DFT results

crystal & symmetry & case & method & remark & highest phonon wavenumber at q = 0 (without LO–TO splitting) [cm^-1] & lab value \\
\hline
Al2HgSeTe3 & No. 1 & - & r2SCAN & without LO-TO splitting & 349 & - \\
CoGeRe & No. 194 & - & HISS & doubtful: the result may have an error that comes from the set-up or the analysis; without LO-TO splitting & 282 & - \\
IrMnRhW & No. 119 & - & PET-OMat-S (machine-learned potential) & not the ground state; without LO-TO splitting & 227 & - \\
gamma-silicon nitride & No. 227 & (111) biaxial strain, ε = +1% & non-SCC DFTB (tight binding) & without LO-TO splitting & 780 & unstrained Si3N4 (beta, P63/m): highest zone-centre phonon 1045 cm⁻¹ (ceramic, 300 K, micro-Raman) \\
Al3Ga2P5 & No. 160 & at 2 gigapascals & PBEsol & without LO-TO splitting & 473 & - \\
BaCu2Al & R-3m & +2.25% uniaxial strain along [0001] & PBEsol & without LO-TO splitting & 325 & - \\
ClH2HgN & No. 51 & - & HSE06+D3 & without LO-TO splitting & 3404 & - \\
Zn2SiO4 & I-42m & - & rigid-ion Morse (force field) & without LO-TO splitting & 879 & - \\
Al2Ca3Te6 & No. 146 & -3% biaxial strain in (0001), no Poisson relaxation & PBEsol & without LO-TO splitting & 342 & - \\
Al2C4Ta3Ti3 & No. 156 & - & PBEsol & without LO-TO splitting & 675 & - \\
SSe2Sr3 & No. 164 & - & LDA & without LO-TO splitting & 238 & - \\
TaAuCu & P-6m2 & - & MACE-MPA-0 (machine-learned potential) & without LO-TO splitting & 229 & - \\
Nb2ScSi & No. 123 & lattice fixed to that of ScNb2Al & HISS & without LO-TO splitting & 321 & - \\
RbLiSO4 & F-43m & - & MACE-MPA-0 (machine-learned potential) & without LO-TO splitting & 1080 & - \\
CdCsF4Tl & No. 107 & - & PET-MAD-S 1.6 (machine-learned potential) & without LO-TO splitting & 415 & - \\
BaO6PtW & No. 149 & - & r2SCAN & without LO-TO splitting & 762 & - \\
InB5P6 & R3 & - & HSE06 & without LO-TO splitting & 792 & - \\
In3Mg & No. 139 & - & PBEsol & without LO-TO splitting & 166 & - \\
Cd2Se5Sn4Te & No. 156 & - & MACE-MPA-0 (machine-learned potential) & without LO-TO splitting & 146 & - \\
Mg2NbPd3 & P4/mmm & +2% biaxial strain in the (100) plane & PBEsol & without LO-TO splitting & 274 & - \\
Al3P4Sb & No. 156 & - & GFN1-xTB (tight binding) & without LO-TO splitting & 417 & - \\
P2Pd2Y & No. 123 & - & PBEsol & without LO-TO splitting & 437 & - \\
STe & No. 1 & (001) biaxial strain, ε = -2% & r2SCAN & doubtful: it relaxed to a cell whose proportions differ from the given one's by over 8%; without LO-TO splitting & 427 & - \\
CdCo3O4 & R-3m & - & PET-OMat-S (machine-learned potential) & not the ground state; without LO-TO splitting & 508 & - \\
HfIn3Ti2 & No. 164 & - & PET-OMat-S (machine-learned potential) & without LO-TO splitting & 202 & - \\
Al3GaN5Sc & No. 44 & - & r2SCAN & without LO-TO splitting & 823 & - \\
GeSbScSe & No. 156 & - & r2SCAN+D3(BJ) & without LO-TO splitting & 297 & - \\
AgAu2Cu2Sn & No. 115 & - & PBEsol & without LO-TO splitting & 184 & - \\
Hg3La2Sr & No. 123 & +4.5% [100]/[001] shear strain & r2SCAN & without LO-TO splitting & 108 & - \\
Ba2MgSr & No. 216 & - & PBEsol & without LO-TO splitting & 117 & - \\
BeNaP & No. 187 & - & PBEsol & without LO-TO splitting & 662 & - \\
BiRhBr6 & C2 & - & rVV10 & without LO-TO splitting & 228 & - \\